Within rev-vdW-DF2, orthorhombic ordered W0.25Mo0.75S1.5Se0.5 (Imm2, orthorhombic) is found to have a cell volume per atom of 18.6 Å³/atom.
Within DFT (r2SCAN), ErTlS2 (R-3m) is found to have a cell volume per atom of 25.7 Å³/atom. Experiment gives ErTlS2 (R-3m) a volume of 25.41 Å³/atom (diffraction).
Within LAK, chalcopyrite CdGeP2 (I-42d) (+2.4% biaxial strain in the (110) plane) is found to have a cell volume per atom of 24.3 Å³/atom. Experimentally, unstrained CdGeP2 (I-42d) has a volume of 22.15 Å³/atom (diffraction).
Within PET-OMAD-S (machine-learned potential), monoclinic LaY3Si4 (Cm, monoclinic) (Cm site ordering, fraction of unlike pairs = 44%) is found to have a cell volume per atom of 22.0 Å³/atom.
tetragonal SnO2 (I-42d, tetragonal) was studied in MACE-MPA-0 (machine-learned potential), where its cell volume per atom equals 22.9 Å³/atom. Experiment gives SnO2 (P42/mnm) a volume of 11.92 Å³/atom (diffraction).
Within DFT (PBEsol), orthorhombic Fe6Co2Pt3Ni (Amm2, orthorhombic) (+2.25% isotropic strain within the (100) plane) is found to have a cell volume per atom of 12.3 Å³/atom.
Within HSE06+D3, cubic Xe (Im-3m, cubic) is found to have a cell volume per atom of 72.5 Å³/atom.
Ca2Ti2As2OCl2 (I4/mmm) (-0.75% biaxial strain in the (001) plane) was studied in DFT (PBEsol), where its cell volume per atom equals 18.4 Å³/atom.
Within DFT (PBEsol), tetragonal NpCuSbO (P4/nmm, tetragonal) is found to have a cell volume per atom of 17.1 Å³/atom.
monoclinic ordered Cu2CdGeSe0.5S0.5Te3 (Cm, monoclinic) was studied in PET-MAD-S 1.6+D3(BJ) (machine-learned potential), where its cell volume per atom equals 26.2 Å³/atom.
montroydite (HgO) (Pnma, orthorhombic) (under uniaxial strain of -1.5% in the [100] direction) was studied in rev-vdW-DF2, where its cell volume per atom equals 16.6 Å³/atom. Measurements on unstrained HgO (Pnma) find a volume of 16.07 Å³/atom (diffraction).
Within hybrid DFT (HSE06), monoclinic In3GaAl2As6 (Cm, monoclinic) (+2.4% isotropic strain within the (001) plane) is found to have a cell volume per atom of 26.2 Å³/atom.
Within DFT (PBEsol), monoclinic AgCdGaTe2Se (Cc, monoclinic) (-1.5% isotropic strain within the (100) plane) is found to have a cell volume per atom of 28.8 Å³/atom.
tetragonal Li3SbO4 (I4/mmm, tetragonal) was studied in DFT (PBEsol), where its cell volume per atom equals 9.2 Å³/atom. As measured, Li3SbO4 (P2/c) has a volume of 9.49 Å³/atom (293 K, diffraction).
Within DFT (PBEsol), Rb2AgYF6 (Fm-3m) is found to have a cell volume per atom of 18.6 Å³/atom.
In2Ga2BAs5 (R3m) (-1.5% biaxial strain in the (0001) plane) was studied in DFT (PBEsol), where its cell volume per atom equals 22.5 Å³/atom.